Simulation summary

| formula | symmetry | case | theory | remark | theoretical direct band gap [eV] | expt. |
|---|---|---|---|---|---|---|
| rhombohedral In2SeS | R3m | (0001)-plane biaxial strain: +0.75% | PBEsol+D3(BJ) | - | 0.243 | - |
| tetragonal BaTiO3 | I4/m | - | HSE06 hybrid DFT | - | 4.006 | BaTiO3 (P4mm): smallest direct gap = 3.05 eV (298 K, optical absorption) |
| trigonal K3Sb2Cl9 | P321 | (0001)-plane biaxial strain: -1.5% | HSE06@PBE | - | 3.347 | - |
| hexagonal GaBN2 | P-62m | at p = 0.5 GPa | HSE06@PBE | - | 3.593 | - |
| triclinic Hf3ZrO8 | P1 | (001)-plane biaxial strain: +0.5% | PBE0@PBE | - | 7.120 | - |
| InBr | Cmcm | -2% uniaxial strain along [100] | GW (G0W0 from PBE) | - | 2.099 | unstrained InBr (Cmcm): smallest direct gap = 2.33 eV (2 K, polarised reflection) |
| AsP | - | atomically thin sheet, +0.75% equibiaxial in-plane strain | PBE+D3 | - | 0.824 | - |
| W2Mo2Se7Te | P3m1 | -4.5% biaxial strain in the (0001) plane, other dimensions held | GFN1-xTB (tight binding) | doubtful: the gap is so narrow that the bands may be crossed or inverted | 0.801 | - |
| GaN | Fm-3m | on the lattice of AlN | HSE06 hybrid DFT | - | 6.213 | unstrained GaN (P63mc): band gap = 3.4 eV (bulk) |
| orthorhombic WMoO6 | Amm2 | (001)-plane biaxial strain: +2% | HSE06@PBE | - | 2.863 | - |
| monoclinic LaPb2TaO6 | C2/m | (001)-plane biaxial strain: -2.4% | LAK | - | 2.580 | - |
| rhombohedral LiGaO2 | R-3m | at the lattice parameters of LiInO2 | mBJ | - | 4.298 | unstrained LiGaO2 (orthorhombic, Pna21): band gap = 5.6 eV |
| monoclinic InAl7N8 | Cm | - | HSE06@PBE | - | 4.455 | - |
| orthorhombic Hf2TiO6 | Immm | at p = 2 GPa | DFT (PBEsol) | - | 1.686 | - |
| Ta2O5 | I4/mmm | at 1.5 GPa | GLLB-SC | - | 3.778 | Ta2O5 (Amm2) at ambient pressure: band gap = 4.0 eV (powder, diffuse reflectance) |
| tetragonal ZrO2 | - | ε_[001] = -3%, uniaxial | GW (G0W0 from PBE) | - | 5.235 | ZrO2 (tetragonal, P42/nmc): smallest direct gap = 5.87 eV (film, nanostructure, 5 nm layers in Al2O3 nanolaminate, Al2O3 absorption subtracted, optical transmission and reflection) |